Computed values

The (11-20) face of rhombohedral InBAs2 (space group R3m) (slab thickness = 7.5 Å) was studied in LDA, where its ionization potential equals 5.00 eV. The (101) face of tetragonal LaMn2Ge2 (space group I4/mmm) (slab thickness = 7.6 Å) was studied in PBEsol, where its total magnetic moment per atom equals 1.06 Bohr magnetons per atom. The (001) face of rocksalt CsCl (slab thickness = 10.3 Å) was studied in PBE, where its electron affinity χ equals 1.15 eV. Zr_Hf^× (next to 2 S and 4 Se) in a sheet of Hf2ZrS3Se3 (27 atoms per supercell) was studied in WC (remark: doubtful), where its ionization potential equals 5.80 eV. GaBAl2As2Sb2 (space group Cm) was studied in PBE0@PBE, where its calculated lowest direct band-gap energy E_dir equals 1.473 eV. Within PBEsol, the (11-20) face of rhombohedral BaTiNi2Sb2 (space group R3m) (slab thickness = 4.3 Å) is found to have a specific surface energy of 1.05 J/m^2. The (010) face of ZrGa2-type TiAl2 (slab thickness = 6.1 Å) was studied in MEAM (force field), where its specific surface energy equals 1.93 J/m^2. Within r2SCAN, the (100) face of tetragonal ordered InAs0.2Sb0.8 (space group I-4m2) (slab thickness = 7.0 Å) is found to have an ionization potential of 4.82 eV. The (110) face of orthorhombic AgCu3O2 (space group Cmce) (slab thickness = 8.7 Å) was studied in LDA, where its ionization potential equals 5.82 eV. The (010) face of monoclinic MgSb2 (space group P21/m) (slab thickness = 4.0 Å) was studied in PET-MAD-S 1.6 (machine-learned potential), where its specific surface energy equals 0.30 J/m^2. The (0001) face of hexagonal AuAg3 (space group P63/mmc) (slab thickness = 7.1 Å) was studied in PBEsol, where its average nearest-neighbor distance equals 2.862 angstrom, its film thickness measured between the outermost atomic centers equals 4.702 angstrom and its smallest interatomic separation equals 2.852 angstrom. The (0001) surface of MoRu3 (space group P63/mmc) (4.3 Å film) was studied in PBEsol, where its calculated energy band gap equals 0.00 eV. Cd_Ga in orthorhombic In2GaAlAs4 (space group Pmm2) (substituted fraction x = 1/4) was studied in TPSS (remark: doubtful: it includes the strain energy of another functional's geometry), where its substitutional energy equals 1.01 eV. The (110) face of tetragonal RuIr (space group P4/mmm) (slab thickness = 7.7 Å) was studied in PBEsol, where its density of states within about 0.2 eV of the Fermi energy equals 1.272 states/eV per atom. GeSi15 (space group Amm2) was studied in PBE, where its calculated maximum gap around the Fermi energy equals 0.537 eV and its calculated gap between the highest occupied and lowest unoccupied levels equals 0.537 eV. When SnSe (alpha phase, Pnma) is measured, the band gap is 1.4 eV (few layers, film, 6 layers, 4.2 K, scanning tunneling spectroscopy). A sheet of α-SnSe (space group Pnma) (2 layers) was studied in HSE06@PBE, where its calculated energy band gap equals 1.27 eV.